Simulation summary

- Sn4PbGeSi2 (space group I-4, no. 82): LDA V/N 28.2 Å3/atom
- HfPt5Al4 (space group P4/mmm, no. 123): HISS V/N 15.0 Å3/atom
- Cu3Ag (space group P-6m2, no. 187): r2SCAN V/N 13.1 Å3/atom
- Ga4InAs5 (space group I-4m2): r2SCAN V/N 23.8 Å3/atom
- ZrMo2Se8 (space group P-3m1, no. 164): HSE06+D3(BJ) V/N 26.5 Å3/atom
- Bi2O2Se (space group I4/mmm), -1.5% biaxial strain in the (110) plane: B1WC V/N 17.6 Å3/atom [experiment: unstrained Bi2O2Se (I4/mmm): volume = 18.49 Å³/atom (diffraction)]
- V6NbMo (space group Amm2, no. 38): r2SCAN V/N 14.1 Å3/atom
- Rb2AuH5 (space group I4mm, no. 107): HSE06 V/N 20.2 Å3/atom
- Ga3BNAs3 (space group Pmm2, no. 25): HSE06 V/N 17.2 Å3/atom
- MgLa2GaN (space group P4/mmm, no. 123): optPBE-vdW V/N 23.0 Å3/atom
- CaMg2H6 (space group P4/mmm, no. 123), under biaxial strain of +0.8% in the (110) plane: LDA V/N 11.3 Å3/atom
- H4GeNCl3 (space group R3), at 2 GPa: r²SCAN+rVV10 V/N 15.2 Å3/atom
- Nb2ZnC (space group P6_3/mmc, no. 194), under biaxial strain of -1% in the (10-10) plane: r2SCAN V/N 14.3 Å3/atom
- MgTe (space group P4_2/mnm, no. 136), under 4 GPa pressure: B1WC V/N 23.9 Å3/atom [experiment: MgTe (P63mc) at ambient pressure: volume = 32.42 Å³/atom (diffraction)]
- LaOBr (space group P4/nmm, no. 129): LDA+SOC V/N 20.0 Å3/atom [experiment: volume = 21.07 Å³/atom (diffraction)]
- YNiAs (space group P63/mmc): TPSS V/N 18.0 Å3/atom
- SrZrO2Te (space group P4mm, no. 99): LDA V/N 20.3 Å3/atom
- Li2HgSnSeTe3 (space group Cm, no. 8): r2SCAN V/N 31.2 Å3/atom
- BaZnGa2Ge (space group I-4m2, no. 119): r²SCAN+rVV10 V/N 21.8 Å3/atom
- MoGe (space group Pm-3m, no. 221): MS2 V/N 14.8 Å3/atom
- KNbCl6 (space group R-3, no. 148), under 8 GPa pressure: optB88-vdW V/N 21.1 Å3/atom
- W5TaN6 (space group P3m1): AM05 V/N 11.7 Å3/atom
- Y2Co2RhGe (space group C2/m, no. 12): r2SCAN V/N 16.2 Å3/atom
- Mg2GeO4 (space group I-42m, no. 121): OFR2 V/N 13.2 Å3/atom [experiment: Mg2GeO4 (Fd-3m): volume = 10.01 Å³/atom (diffraction)]